Relaxed structures from a DFT study of interstitial W in HfO2 (P21/c)

They can include metastable forms and reference structures, such as a clean host or a free molecule. Learned potentials proposed many of the starting structures, and made any amorphous part.

A periodic cell (Hf24O48W, charge -2), relaxed in r2SCAN with forces of up to 0.31 eV/Å left:
73
Lattice="5.9776 -5.1817 -5.2301 5.9776 5.1817 -5.2301 3.3847 0 10.4407" pbc="T T T"
O 8.425 0.732 -7.048
Hf 10.169 -0.252 -6.72
Hf 7.294 2.21 -6.339
O 8.955 -1.668 -5.955
O 10.853 1.198 -5.305
O 6.185 -1.268 -5.121
O 11.335 -1.279 -5.094
O 6.273 3.83 -5.072
O 8.151 -3.699 -4.58
O 8.06 1.646 -4.46
Hf 9.764 -2.39 -4.188
Hf 9.733 2.817 -4.18
Hf 6.858 0.176 -3.718
Hf 11.989 0.228 -3.688
O 8.557 -0.954 -3.401
O 5.392 1.352 -2.783
O 10.389 1.354 -2.751
O 5.237 -3.849 -2.638
O 5.852 -1.37 -2.533
O 10.904 -1.322 -2.523
O 5.744 3.846 -2.457
O 2.785 1.286 -2.018
O 7.641 -4.231 -1.852
O 7.65 0.89 -1.843
O 12.687 0.925 -1.816
Hf 4.272 -0.16 -1.58
Hf 9.333 -0.222 -1.552
Hf 14.493 -0.094 -1.522
Hf 6.391 -2.807 -1.078
Hf 6.475 2.374 -1.101
O 3.205 -2.008 -0.951
W 1.82 -0.186 -0.891
O 8.115 -1.674 -0.818
O 8.128 3.519 -0.745
O 4.951 1.3 -0.131
O 9.95 1.26 -0.145
O 5.369 -1.265 0.125
O 10.474 -1.237 0.064
O 7.172 -3.469 0.772
O 7.225 1.709 0.788
O 12.184 1.796 0.86
Hf 8.884 -2.347 1.032
Hf 8.903 2.835 1.095
Hf 5.993 0.228 1.494
Hf 11.106 0.197 1.49
Hf 0.822 0.191 1.588
O 7.669 -0.885 1.793
O 12.833 -0.878 1.781
O 7.751 4.325 1.831
O 2.514 -1.002 1.95
O 9.397 -3.765 2.412
O 4.423 1.33 2.463
O 9.523 1.306 2.463
O 4.91 -1.302 2.726
O 9.979 -1.313 2.66
O 10.132 3.774 2.78
O 6.75 0.895 3.364
Hf 3.357 -0.198 3.713
Hf 8.423 -0.245 3.672
Hf 5.538 -2.774 4.146
Hf 10.559 -2.808 4.135
Hf 5.599 2.389 4.111
O 7.247 -1.702 4.416
O 7.318 3.493 4.404
O 9.088 1.197 5.08
O 3.994 1.312 5.072
O 8.821 -3.85 5.248
O 4.463 -1.225 5.344
O 6.33 1.744 5.927
Hf 8.013 2.799 6.271
Hf 7.992 -2.366 6.36
Hf 5.161 0.28 6.852
O 6.914 -0.756 6.953

A periodic cell (Hf24O48W, charge -1, atomic moments summing to 0.9 μB), relaxed in r2SCAN with forces of up to 0.43 eV/Å left:
73
Lattice="5.9776 -5.1817 -5.2301 5.9776 5.1817 -5.2301 3.3847 0 10.4407" pbc="T T T"
O 8.467 0.88 -7.152
Hf 10.145 -0.182 -6.807
Hf 7.288 2.327 -6.26
O 8.992 -1.69 -6.068
O 10.918 1.262 -5.425
O 6.144 -1.266 -5.197
O 11.263 -1.234 -5.085
O 6.291 3.988 -5.045
O 8.31 1.353 -4.652
O 7.97 -3.321 -4.464
Hf 9.817 2.764 -4.236
Hf 9.705 -2.325 -4.131
Hf 6.739 0.208 -3.753
Hf 6.827 -4.788 -3.743
Hf 12.003 0.238 -3.746
O 8.495 -0.902 -3.373
W 7.331 2.782 -3.447
O 5.246 -3.762 -2.768
O 10.468 1.325 -2.782
O 5.075 1.296 -2.622
O 5.745 -1.295 -2.542
O 10.872 -1.291 -2.507
O 5.801 3.955 -2.46
O 7.672 1.127 -2.007
O 7.611 -4.22 -1.87
O 12.741 0.898 -1.855
O 2.401 0.84 -1.784
Hf 9.309 -0.176 -1.601
Hf 14.423 -0.209 -1.561
Hf 4.158 -0.198 -1.511
Hf 6.417 -2.745 -1.134
Hf 6.328 2.427 -0.998
O 3.044 -1.785 -0.871
O 8.109 -1.613 -0.816
O 8.065 3.587 -0.747
O 9.942 1.286 -0.183
O 4.777 1.267 -0.053
O 5.389 -1.206 0.049
O 10.452 -1.242 0.063
O 7.191 -3.45 0.748
O 12.263 1.724 0.725
O 7.184 1.677 0.761
Hf 8.879 -2.341 1.037
Hf 8.892 2.811 1.067
Hf 5.938 0.232 1.511
Hf 11.116 0.221 1.465
O 2.694 -0.631 1.637
O 7.656 -0.89 1.767
O 12.84 -0.876 1.757
O 7.691 4.29 1.814
O 9.504 -3.832 2.444
O 9.522 1.312 2.431
O 4.405 1.398 2.506
O 4.89 -1.309 2.707
O 10.015 -1.328 2.651
O 9.995 3.839 2.712
O 6.708 0.893 3.365
Hf 8.423 -0.225 3.615
Hf 3.315 -0.184 3.662
Hf 5.539 -2.795 4.082
Hf 10.651 -2.768 4.075
Hf 5.555 2.391 4.12
O 7.218 -1.689 4.378
O 7.305 3.466 4.402
O 8.972 1.194 4.995
O 9.07 -3.893 5.051
O 3.962 1.269 5.068
O 4.458 -1.251 5.315
O 6.266 1.698 5.995
Hf 7.964 -2.332 6.257
Hf 8.046 2.734 6.279
Hf 5.094 0.215 6.732
O 6.803 -0.863 7.007

A periodic cell (Hf24O48W, charge -1, net moment 1 μB), relaxed in HSE06 with forces of up to 0.21 eV/Å left:
73
Lattice="5.9776 -5.1817 -5.2301 5.9776 5.1817 -5.2301 3.3847 0 10.4407" pbc="T T T"
O 8.518 0.85 -7.044
Hf 10.223 -0.232 -6.755
Hf 7.293 -2.795 -6.265
Hf 7.397 2.392 -6.319
O 9.066 -1.75 -6.031
O 10.843 1.241 -5.343
O 6.379 -1.293 -5.133
O 11.358 -1.268 -5.111
O 6.215 3.926 -5.065
O 8.073 -3.48 -4.387
O 8.118 1.715 -4.404
Hf 9.775 -2.385 -4.136
Hf 9.792 2.813 -4.12
Hf 6.873 0.215 -3.724
Hf 11.978 0.186 -3.696
O 8.579 -0.888 -3.423
O 5.32 -3.834 -2.702
O 5.283 1.315 -2.733
O 10.402 1.31 -2.729
O 10.864 -1.386 -2.516
O 5.749 -1.314 -2.534
O 5.809 3.822 -2.484
O 7.627 -4.318 -1.761
O 12.624 0.721 -1.759
O 2.476 0.862 -1.751
O 7.602 0.858 -1.822
Hf 4.231 -0.197 -1.53
Hf 9.325 -0.248 -1.536
Hf 14.366 -0.252 -1.43
Hf 6.43 -2.814 -1.078
Hf 11.532 2.304 -1.107
Hf 6.466 2.374 -1.089
O 3.086 -1.686 -0.769
O 8.123 -1.709 -0.794
O 8.188 3.437 -0.802
O 4.883 1.246 -0.113
O 9.965 1.211 -0.119
O 10.46 -1.273 0.088
O 5.38 -1.235 0.101
O 7.172 1.729 0.801
O 12.324 1.706 0.769
O 7.094 -3.404 0.878
Hf 8.862 -2.355 1.129
Hf 8.881 2.789 1.09
Hf 6.034 0.206 1.536
Hf 11.167 0.185 1.481
Hf 0.915 0.206 1.578
O 12.889 -0.894 1.782
O 7.776 -0.785 1.794
O 7.733 4.318 1.821
O 2.637 -0.878 1.852
O 9.665 1.361 2.449
O 4.449 1.296 2.522
O 9.382 -3.788 2.643
O 4.953 -1.377 2.708
O 10.166 -1.382 2.668
O 9.944 3.844 2.81
O 6.917 0.975 3.367
Hf 8.676 -0.153 3.667
Hf 3.429 -0.199 3.755
O 7.422 -1.949 4.215
Hf 5.478 2.289 4.215
O 7.254 3.385 4.461
W 6.5 -0.243 5.048
O 9.318 1.344 5.075
O 9.131 -3.953 5.18
O 3.766 1.299 5.24
O 4.491 -1.301 5.389
O 6.263 1.65 6.081
Hf 8.062 -2.348 6.239
Hf 8.054 2.753 6.288
Hf 4.888 0.23 6.963
O 6.663 -0.96 7.051

A periodic cell (Hf24O48W, charge -2), relaxed in HSE06 with forces of up to 0.16 eV/Å left:
73
Lattice="5.9776 -5.1817 -5.2301 5.9776 5.1817 -5.2301 3.3847 0 10.4407" pbc="T T T"
O 8.437 0.878 -7.037
Hf 10.152 -0.203 -6.711
Hf 7.3 -2.833 -6.268
Hf 7.295 2.402 -6.295
O 9.005 -1.715 -6.006
O 10.876 1.244 -5.324
O 6.221 -1.239 -5.183
O 11.356 -1.239 -5.101
O 6.044 3.83 -5.093
O 8.118 1.694 -4.517
O 7.92 -3.24 -4.273
Hf 9.795 -2.344 -4.098
Hf 6.95 0.229 -3.795
Hf 6.664 -5.031 -3.692
Hf 11.993 0.224 -3.688
O 8.681 -0.767 -3.454
O 8.282 3.987 -3.393
O 5.401 1.33 -2.798
O 5.163 -3.802 -2.675
O 10.456 1.356 -2.703
O 5.943 -1.396 -2.641
O 10.933 -1.274 -2.479
O 5.666 3.825 -2.446
O 7.553 -4.372 -1.867
O 7.62 0.859 -1.834
O 12.76 0.888 -1.818
Hf 4.449 -0.233 -1.707
O 2.66 0.912 -1.742
Hf 9.346 -0.205 -1.535
Hf 14.446 -0.228 -1.518
Hf 6.467 -2.827 -1.134
Hf 6.5 2.406 -1.091
O 8.253 -1.804 -0.886
O 3.116 -1.693 -0.834
O 8.191 3.473 -0.822
O 4.82 1.301 -0.152
O 9.97 1.243 -0.118
O 5.617 -1.296 -0.031
O 10.475 -1.256 0.12
W 2.939 0.152 0.33
O 7.216 -3.495 0.775
O 7.157 1.727 0.772
O 12.285 1.712 0.797
Hf 3.897 -2.336 1.019
Hf 8.884 2.822 1.044
Hf 8.911 -2.402 1.065
Hf 5.895 0.187 1.488
Hf 11.099 0.223 1.521
O 7.72 -0.885 1.756
O 12.804 -0.869 1.81
O 7.737 4.301 1.829
O 9.596 -3.881 2.526
O 9.544 1.358 2.474
O 4.557 1.502 2.622
O 4.985 -1.358 2.714
O 10.037 -1.366 2.697
O 10.063 3.865 2.738
Hf 3.327 -0.14 3.39
O 6.762 0.864 3.408
Hf 8.445 -0.22 3.637
Hf 5.563 -2.804 4.147
Hf 5.573 2.375 4.181
O 7.291 -1.728 4.39
O 7.242 3.474 4.426
O 9.001 -3.91 5.118
O 3.999 1.208 5.131
O 9.127 1.247 5.067
O 4.542 -1.307 5.369
O 6.302 1.674 6.052
Hf 8.055 -2.389 6.262
Hf 7.973 2.781 6.329
Hf 5.114 0.162 6.727
O 6.89 -0.874 6.989

A periodic cell (Hf24O48W, charge -1, net moment 3 μB), relaxed in HSE06 with forces of up to 0.28 eV/Å left:
73
Lattice="5.9776 -5.1817 -5.2301 5.9776 5.1817 -5.2301 3.3847 0 10.4407" pbc="T T T"
O 8.416 0.817 -6.999
Hf 10.143 -0.222 -6.683
Hf 7.283 2.364 -6.325
Hf 7.256 -2.861 -6.238
O 9 -1.76 -6.002
O 10.862 1.253 -5.302
O 6.215 -1.246 -5.177
O 11.35 -1.232 -5.102
O 6.106 3.843 -5.069
O 8.083 1.763 -4.468
O 7.925 -3.336 -4.248
Hf 9.792 -2.374 -4.15
Hf 6.956 0.217 -3.792
Hf 12.009 0.224 -3.688
Hf 6.624 -4.994 -3.569
O 8.69 -0.794 -3.476
O 5.421 1.342 -2.818
O 10.452 1.364 -2.722
O 5.157 -3.797 -2.628
O 5.952 -1.392 -2.619
O 10.926 -1.343 -2.513
O 5.689 3.828 -2.439
O 2.703 0.956 -1.876
O 7.568 -4.384 -1.771
O 7.638 0.847 -1.835
O 12.741 0.865 -1.794
Hf 4.488 -0.191 -1.691
Hf 9.359 -0.212 -1.544
Hf 14.49 -0.208 -1.504
Hf 6.466 -2.819 -1.098
Hf 6.522 2.396 -1.11
O 3.118 -1.759 -0.923
O 8.241 -1.777 -0.863
O 8.207 3.466 -0.788
O 5.016 1.338 -0.19
O 9.977 1.25 -0.128
O 5.576 -1.301 0.011
W 2.614 0.055 0.038
O 10.495 -1.257 0.098
O 7.216 -3.474 0.809
O 7.215 1.731 0.803
O 12.239 1.763 0.826
Hf 3.862 -2.319 1.015
Hf 8.92 -2.379 1.072
Hf 8.911 2.808 1.092
Hf 5.964 0.201 1.465
Hf 11.113 0.205 1.511
O 7.722 -0.874 1.757
O 12.831 -0.858 1.806
O 7.759 4.316 1.823
O 2.437 -0.964 1.878
O 9.581 -3.879 2.521
O 4.407 1.34 2.497
O 9.549 1.336 2.481
O 10.02 -1.363 2.686
O 4.915 -1.312 2.692
O 10.083 3.843 2.722
O 6.732 0.863 3.369
Hf 8.453 -0.231 3.649
Hf 3.358 -0.205 3.691
Hf 5.573 -2.809 4.132
Hf 5.58 2.364 4.11
O 7.275 -1.714 4.39
O 7.274 3.449 4.397
O 4.005 1.24 5.115
O 9.124 1.235 5.059
O 8.915 -3.899 5.178
O 4.511 -1.244 5.329
O 6.301 1.695 5.987
Hf 8.037 -2.373 6.287
Hf 7.977 2.782 6.302
Hf 5.158 0.201 6.749
O 6.914 -0.831 6.985

A periodic cell (Hf24O48W, charge -1, net moment 1 μB), relaxed in DD-RSH-CAM with forces of up to 0.35 eV/Å left:
73
Lattice="5.9776 -5.1817 -5.2301 5.9776 5.1817 -5.2301 3.3847 0 10.4407" pbc="T T T"
O 8.526 0.86 -7.056
Hf 10.219 -0.231 -6.755
Hf 7.297 -2.792 -6.266
Hf 7.402 2.394 -6.321
O 9.06 -1.74 -6.017
O 10.853 1.243 -5.347
O 6.372 -1.3 -5.131
O 11.347 -1.271 -5.105
O 6.204 3.927 -5.063
O 8.079 -3.492 -4.401
O 8.129 1.705 -4.419
Hf 9.771 -2.389 -4.135
Hf 9.79 2.812 -4.118
Hf 6.877 0.213 -3.727
Hf 11.982 0.183 -3.696
O 8.571 -0.899 -3.41
O 5.332 -3.838 -2.704
O 5.294 1.314 -2.735
O 10.413 1.308 -2.731
O 10.853 -1.383 -2.513
O 5.74 -1.314 -2.531
O 5.8 3.824 -2.478
O 7.631 -4.307 -1.775
O 12.634 0.732 -1.772
O 2.482 0.871 -1.766
O 7.608 0.869 -1.836
Hf 4.228 -0.195 -1.533
Hf 9.319 -0.246 -1.536
Hf 14.367 -0.249 -1.433
Hf 6.433 -2.812 -1.076
Hf 11.537 2.303 -1.106
Hf 6.466 2.373 -1.088
O 3.08 -1.675 -0.758
O 8.116 -1.699 -0.782
O 8.175 3.447 -0.789
O 4.89 1.246 -0.115
O 9.976 1.213 -0.124
O 10.449 -1.271 0.091
O 5.37 -1.239 0.106
O 7.179 1.716 0.788
O 12.329 1.696 0.761
O 7.103 -3.416 0.864
Hf 8.86 -2.358 1.127
Hf 8.878 2.787 1.089
Hf 6.038 0.203 1.539
Hf 11.169 0.182 1.485
Hf 0.918 0.203 1.576
O 12.883 -0.903 1.795
O 7.768 -0.8 1.807
O 7.727 4.306 1.832
O 2.629 -0.888 1.864
O 9.671 1.362 2.446
O 4.456 1.292 2.524
O 9.398 -3.794 2.636
O 4.942 -1.373 2.719
O 10.155 -1.378 2.672
O 9.942 3.849 2.81
O 6.905 0.971 3.363
Hf 8.669 -0.145 3.666
Hf 3.416 -0.199 3.754
O 7.418 -1.947 4.235
Hf 5.484 2.297 4.216
O 7.252 3.396 4.471
W 6.513 -0.234 5.058
O 9.332 1.347 5.071
O 9.141 -3.951 5.175
O 3.775 1.306 5.233
O 4.475 -1.297 5.384
O 6.259 1.657 6.077
Hf 8.063 -2.357 6.242
Hf 8.05 2.75 6.287
O 6.664 -0.968 7.049
Hf 4.898 0.226 6.957

A periodic cell (Hf24O48W, charge -2), relaxed in DD-RSH-CAM with forces of up to 0.17 eV/Å left:
73
Lattice="5.9776 -5.1817 -5.2301 5.9776 5.1817 -5.2301 3.3847 0 10.4407" pbc="T T T"
O 8.444 0.888 -7.049
Hf 10.15 -0.199 -6.714
Hf 7.301 -2.824 -6.269
Hf 7.3 2.406 -6.294
O 9.001 -1.704 -5.997
O 10.887 1.244 -5.328
O 6.212 -1.241 -5.178
O 11.347 -1.24 -5.098
O 6.032 3.829 -5.091
O 8.12 1.688 -4.524
O 7.927 -3.241 -4.29
Hf 9.792 -2.344 -4.098
Hf 6.951 0.226 -3.793
Hf 6.669 -5.034 -3.694
Hf 11.998 0.222 -3.688
O 8.673 -0.777 -3.441
O 8.287 3.994 -3.393
O 5.402 1.325 -2.8
O 5.174 -3.805 -2.68
O 10.467 1.353 -2.706
O 5.929 -1.391 -2.637
O 10.923 -1.271 -2.477
O 5.66 3.826 -2.446
O 7.558 -4.359 -1.881
O 7.626 0.87 -1.846
O 12.767 0.898 -1.832
Hf 4.442 -0.233 -1.704
O 2.657 0.914 -1.737
Hf 9.344 -0.202 -1.536
Hf 14.441 -0.226 -1.516
Hf 6.47 -2.824 -1.132
Hf 6.5 2.408 -1.093
O 8.247 -1.793 -0.873
O 3.12 -1.696 -0.826
O 8.184 3.48 -0.814
O 4.827 1.3 -0.154
O 9.98 1.245 -0.123
O 5.611 -1.304 -0.028
O 10.466 -1.258 0.124
W 2.938 0.149 0.329
O 7.223 -3.505 0.763
O 7.163 1.719 0.757
O 12.293 1.7 0.782
Hf 3.893 -2.34 1.019
Hf 8.882 2.82 1.043
Hf 8.908 -2.404 1.064
Hf 5.9 0.184 1.487
Hf 11.103 0.221 1.52
O 7.714 -0.897 1.77
O 12.796 -0.88 1.823
O 7.731 4.29 1.841
O 9.606 -3.883 2.525
O 9.553 1.355 2.469
O 4.566 1.502 2.618
O 4.976 -1.356 2.719
O 10.027 -1.361 2.7
O 10.052 3.866 2.743
Hf 3.324 -0.135 3.388
O 6.769 0.873 3.396
Hf 8.442 -0.217 3.638
Hf 5.567 -2.8 4.146
Hf 5.574 2.375 4.178
O 7.285 -1.717 4.404
O 7.231 3.484 4.439
O 9.01 -3.906 5.115
O 4.01 1.212 5.131
O 9.139 1.248 5.063
O 4.538 -1.314 5.38
O 6.309 1.663 6.04
Hf 8.052 -2.392 6.261
Hf 7.969 2.779 6.329
Hf 5.118 0.159 6.731
O 6.883 -0.884 7.004

A periodic cell (Hf24O48W, charge -1, net moment 3 μB), relaxed in DD-RSH-CAM with forces of up to 0.22 eV/Å left:
73
Lattice="5.9776 -5.1817 -5.2301 5.9776 5.1817 -5.2301 3.3847 0 10.4407" pbc="T T T"
O 8.422 0.823 -7.012
Hf 10.14 -0.218 -6.682
Hf 7.284 2.359 -6.324
Hf 7.258 -2.856 -6.238
O 8.997 -1.75 -5.99
O 10.875 1.253 -5.306
O 6.205 -1.249 -5.172
O 11.341 -1.229 -5.097
O 6.094 3.838 -5.065
O 8.088 1.751 -4.479
O 7.941 -3.343 -4.266
Hf 9.793 -2.365 -4.146
Hf 6.956 0.216 -3.793
Hf 12.014 0.224 -3.685
Hf 6.636 -5 -3.579
O 8.68 -0.802 -3.462
O 5.425 1.337 -2.817
O 10.464 1.361 -2.722
O 5.175 -3.804 -2.634
O 5.937 -1.385 -2.614
O 10.917 -1.337 -2.507
O 5.685 3.835 -2.436
O 2.703 0.96 -1.875
O 7.575 -4.371 -1.789
O 7.643 0.859 -1.847
O 12.752 0.878 -1.805
Hf 4.478 -0.185 -1.68
Hf 9.356 -0.208 -1.544
Hf 14.488 -0.208 -1.498
Hf 6.468 -2.814 -1.096
Hf 6.521 2.398 -1.109
O 3.116 -1.767 -0.918
O 8.234 -1.765 -0.851
O 8.197 3.48 -0.778
O 5.023 1.343 -0.189
O 9.988 1.252 -0.132
O 5.57 -1.306 0.012
W 2.594 0.041 0.03
O 10.485 -1.258 0.103
O 7.226 -3.486 0.795
O 7.226 1.722 0.787
O 12.245 1.753 0.814
Hf 3.86 -2.326 1.012
Hf 8.917 -2.38 1.071
Hf 8.908 2.807 1.092
Hf 5.967 0.201 1.461
Hf 11.117 0.202 1.513
O 7.714 -0.885 1.771
O 12.826 -0.869 1.818
O 7.754 4.306 1.839
O 2.438 -0.969 1.877
O 9.594 -3.882 2.519
O 4.417 1.342 2.492
O 9.559 1.333 2.475
O 10.007 -1.362 2.689
O 4.903 -1.307 2.692
O 10.072 3.84 2.724
O 6.737 0.873 3.356
Hf 8.45 -0.228 3.647
Hf 3.353 -0.201 3.689
Hf 5.576 -2.807 4.131
Hf 5.58 2.367 4.109
O 7.267 -1.701 4.405
O 7.263 3.458 4.414
O 4.014 1.243 5.11
O 9.132 1.232 5.056
O 8.922 -3.89 5.178
O 4.502 -1.247 5.332
O 6.307 1.685 5.977
Hf 8.033 -2.376 6.287
Hf 7.978 2.78 6.303
Hf 5.163 0.196 6.75
O 6.91 -0.839 7.001

A periodic cell (Hf24O48W, charge -1, atomic moments summing to 0.9 μB), relaxed in r2SCAN with forces of up to 0.14 eV/Å left:
73
Lattice="5.9776 -5.1817 -5.2301 5.9776 5.1817 -5.2301 3.3847 0 10.4407" pbc="T T T"
O 8.431 0.892 -7.034
Hf 10.153 -0.187 -6.732
Hf 7.277 -2.824 -6.262
Hf 7.284 2.419 -6.312
O 8.995 -1.702 -6.019
O 10.854 1.271 -5.338
O 6.208 -1.227 -5.198
O 11.356 -1.21 -5.128
O 6.028 3.841 -5.094
O 8.083 1.791 -4.483
O 7.917 -3.224 -4.238
Hf 9.788 -2.302 -4.142
Hf 6.948 0.253 -3.816
Hf 6.668 -5.029 -3.681
Hf 11.994 0.248 -3.715
O 8.688 -0.724 -3.488
O 5.392 1.338 -2.832
O 5.176 -3.802 -2.691
O 5.954 -1.392 -2.658
O 10.454 1.384 -2.734
O 10.918 -1.31 -2.519
O 5.68 3.825 -2.465
O 7.567 -4.389 -1.811
Hf 4.468 -0.228 -1.76
O 7.611 0.867 -1.84
O 12.739 0.887 -1.826
O 2.689 0.959 -1.845
Hf 9.338 -0.188 -1.554
Hf 14.443 -0.216 -1.528
Hf 6.472 -2.823 -1.144
Hf 6.461 2.391 -1.109
O 8.239 -1.773 -0.894
O 3.098 -1.659 -0.867
O 8.169 3.454 -0.819
O 4.878 1.304 -0.183
O 9.959 1.267 -0.143
O 5.588 -1.297 -0.023
O 10.476 -1.243 0.095
W 2.854 0.239 0.166
O 7.215 -3.471 0.777
O 7.156 1.745 0.785
O 12.254 1.747 0.778
Hf 3.882 -2.301 0.999
Hf 8.91 -2.365 1.058
Hf 8.876 2.809 1.07
Hf 5.939 0.202 1.459
Hf 11.096 0.232 1.502
O 7.713 -0.865 1.742
O 12.8 -0.849 1.791
O 7.74 4.323 1.8
O 2.444 -0.983 1.853
O 9.588 -3.867 2.512
O 4.411 1.376 2.503
O 9.53 1.356 2.459
O 4.911 -1.295 2.689
O 10.02 -1.344 2.68
O 10.063 3.867 2.718
O 6.728 0.878 3.363
Hf 8.446 -0.209 3.634
Hf 3.328 -0.207 3.681
Hf 5.565 -2.799 4.115
Hf 5.55 2.368 4.101
O 7.267 -1.704 4.365
O 7.224 3.467 4.382
O 9.123 1.254 5.042
O 8.967 -3.892 5.111
O 3.979 1.237 5.107
O 4.483 -1.246 5.326
O 6.279 1.687 5.98
Hf 8.048 -2.389 6.245
Hf 7.947 2.794 6.298
Hf 5.13 0.2 6.736
O 6.884 -0.866 6.958
